formula & space group & system & functional & remark & result & experiment \\
\hline
MgZnSSe & R3m & +2% biaxial strain in the (10-10) plane & SCAN & - & calculated smallest valence-to-conduction band gap at the same k-point 2.275 eV & - \\
lanthanum yttrium oxide (LaYO$_{3}$) & Imma & under biaxial strain of -1% in the (100) plane & GGA-PBEsol & - & electron band mass 0.76 m0 & - \\
cobalt nickel chloride CoNiCl$_{6}$ & R3m & - & rev-vdW-DF2 & - & net magnetic moment μ 0.12 μB per atom & - \\
intermetallic ScRuIn$_{5}$ & P4/mmm & - & HSE & - & wavenumber of the lowest-lying optical phonon at the Brillouin zone centre (negative if imaginary) 77.60 1/cm & - \\
intermetallic CeIrGa$_{3}$ & I4mm & - & HISS & - & calculated bandgap 0.00 eV & - \\
rhodium manganese nickel selenide RhMnNi$_{2}$Se$_{8}$ & C2/m & - & r²SCAN+rVV10 & not the ground state & density of states within about 0.4 eV of the Fermi energy 0.358 states/eV per atom; spin polarization near E$_{F}$ 7.77 %; largest local magnetic moment (spin contribution) 3.306 Bohr magnetons & - \\
C2H4N2S2 & P21/c & at 3 GPa & vdW-DF2 & doubtful & m$_{h}$* (harmonic average over directions) 2.317 m0 & - \\
rocksalt thorium monosulfide & - & - & GGA-PBEsol & - & V/N 22.6 A^3/atom & volume 22.80 Å³/atom (diffraction) \\
cubic perovskite SrTaO$_{3}$ & Pm$\bar{3}$m & - & MACE-MPA-0 (machine-learned potential) & - & V/N 13.4 A^3/atom & - \\
ordered Mn$_{3}$Si$_{1.5}$Ge$_{0.5}$ & R3m & under 3 GPa & MACE-MPA-0 (machine-learned potential) & - & V/N 12.7 A^3/atom & - \\
lead iridium oxide Pb$_{2}$IrO$_{4}$ & P4/mmm & with the lattice vectors of Ba$_{2}$IrO$_{4}$ & GGA-PBEsol & - & calculated bandgap 0.00 eV & - \\
Ta$_{6}$CAs$_{5}$ & Amm2 & - & PET-MAD-S 1.6 (machine-learned potential) & - & V/N 17.1 A^3/atom & - \\
intermetallic Co$_{5}$In$_{2}$Ni & R3m & under biaxial strain of -1% in the (10$\bar{1}$0) plane & PBEsol+DMFT & - & calculated bandgap 0.00 eV & - \\
Ni7Au2 & P-62m & - & HSE & - & net magnetic moment μ 0.73 μB per atom & - \\
intermetallic Ba$_{2}$In$_{6}$Cd & P$\bar{3}$m1 & - & OFR2 & - & calculated bandgap 0.00 eV & - \\
Ir3Al3Si & R-3m & - & optB86b-vdW & - & density of states within about 0.2 eV of the Fermi energy 0.447 states/eV per atom & - \\